DFT results

LDA predicts that Al4SeS3 (space group P3m1, trigonal) has a calculated maximum gap around the Fermi energy of 1.162 eV and a calculated E_LUMO − E_HOMO of 1.162 eV.

PBEsol0 predicts that CrFeO3 (space group R-3) has a calculated maximum gap around the Fermi energy of 3.426 eV, a calculated E_LUMO − E_HOMO of 3.426 eV and a largest local spin magnetic moment μ_spin of 3.926 μ_B. In the lab, CrFeO3 (alloy, R-3c) shows a band gap of 1.67 eV (diffuse reflectance at room temperature).

r2SCANh predicts that WMoO4 (space group P-6m2, hexagonal) has a calculated maximum gap around the Fermi energy of 1.027 eV and a calculated E_LUMO − E_HOMO of 1.027 eV.

LDA predicts that defect chalcopyrite CdAl2Te4 (space group I-4, tetragonal) has a calculated maximum gap around the Fermi energy of 1.535 eV and a calculated E_LUMO − E_HOMO of 1.535 eV.

SCAN predicts that Te substituting for S (next to 1 Cd and 3 Mg) in MgCdS2 (space group P3m1) (1 in 18) has a calculated maximum gap around the Fermi energy of 2.337 eV and a calculated E_LUMO − E_HOMO of 2.337 eV.

RPBE gives Ge5SiN8 (space group I-4, tetragonal) a calculated maximum gap around the Fermi energy of 2.358 eV and a calculated E_LUMO − E_HOMO of 2.358 eV.

r2SCAN+D3(BJ) gives I on the Te site (next to 4 Cd) in MgCdZnTe3 (space group P3m1, trigonal) (1 in every 18 substituted) a calculated maximum gap around the Fermi energy of 1.430 eV and a calculated E_LUMO − E_HOMO of 0.000 eV.

HSE06@PBE gives GaAlN2 (space group P3m1, trigonal) a calculated maximum gap around the Fermi energy of 3.991 eV and a calculated E_LUMO − E_HOMO of 3.991 eV.

rVV10 predicts that WMoSe3Te (space group P3m1, trigonal) has a calculated maximum gap around the Fermi energy of 0.679 eV and a calculated E_LUMO − E_HOMO of 0.679 eV.

rev-vdW-DF2 gives Ga4Se3S (space group P3m1, trigonal) a calculated maximum gap around the Fermi energy of 0.731 eV and a calculated E_LUMO − E_HOMO of 0.731 eV.

HSEsol predicts that MgCdTe2 (space group P3m1, trigonal) has a calculated maximum gap around the Fermi energy of 1.970 eV and a calculated E_LUMO − E_HOMO of 1.970 eV.

HSE06 gives Ga3AlN4 (space group Amm2, orthorhombic) a calculated maximum gap around the Fermi energy of 3.567 eV and a calculated E_LUMO − E_HOMO of 3.567 eV. Experiment gives Al0.25Ga0.75N (alloy, amorphous) an optical gap of 4.1 eV (film, from transmission cutoff near 300 nm, UV-visible transmission).

r2SCAN+D3(BJ)-ATM predicts that Ga on the Zn site (site 4 of 5) in 15R-zinc monosulfide (1 in every 20 substituted) (remark: doubtful: the moment doesn't fit the electron count, so bands are partly filled on this k-mesh) has a calculated maximum gap around the Fermi energy of 1.964 eV and a calculated E_LUMO − E_HOMO of 0.000 eV. Experimentally, undoped ZnS (zincblende, F-43m) has a band gap of 3.8 eV (direct).

HSE06@PBE gives Ag substituting for Si (site 4 of 4) in SiO2 (space group P1) (1 in 8) a calculated maximum gap around the Fermi energy of 4.296 eV, a calculated E_LUMO − E_HOMO of 1.897 eV, a net spin magnetization integrated over the cell of 1 μ_B and a largest local spin magnetic moment μ_spin of 0.219 μ_B. As measured, undoped SiO2 (quartz, P3121) has a band gap of 9.0 eV (approximate).

SCAN predicts that neutral antisite Se on the Te sublattice (site 1 of 2) in Ge7SeTe6 (space group R3, rhombohedral) (periodic cell with 28 atoms) has a calculated maximum gap around the Fermi energy of 0.559 eV and a calculated E_LUMO − E_HOMO of 0.559 eV.

SCAN predicts that Si substituting for Ga in zinc-blende GaN (space group F-43m) (1 in 16) has a calculated maximum gap around the Fermi energy of 2.126 eV and a calculated E_LUMO − E_HOMO of 0.000 eV. In the lab, undoped GaN (F-43m) shows a band gap of 3.28 eV.